When Cs2RbTe2 (cesium rubidium telluride) [#12] is calculated with r²SCAN+rVV10, the computed band gap is 0.9 eV.
In experiments on La2MoO6 (I-42m), the band gap is 3.65 eV (powder, absorption edge from reflection spectrum). We ran DFT-HSE06 on La2MoO6 (lanthanum molybdenum oxide) [#121] and found that its computed band gap is 5.2 eV.